Computed values

According to r2SCAN+rVV10, NaNdGa4Se8 [Fddd, no. 70] has a volume of 25.1 Å³ per atom. Measurements on it find a volume of 25.09 Å³/atom (293 K, diffraction).
According to DFT (r2SCAN), NaMo2O5 [P-1] has a bulk modulus of 118 GPa.
At the DFT (r2SCAN) level, CsRb2Bi2Ta3O12 [R-3m] shows a density of 6.14 g/cm³, an energy above competing phases of 59 meV/atom and a cohesive energy of 5.64 eV/atom.
According to HSEsol, K24Bi7AuCl48 [P-1, no. 2] has a volume of 30.1 Å³ per atom.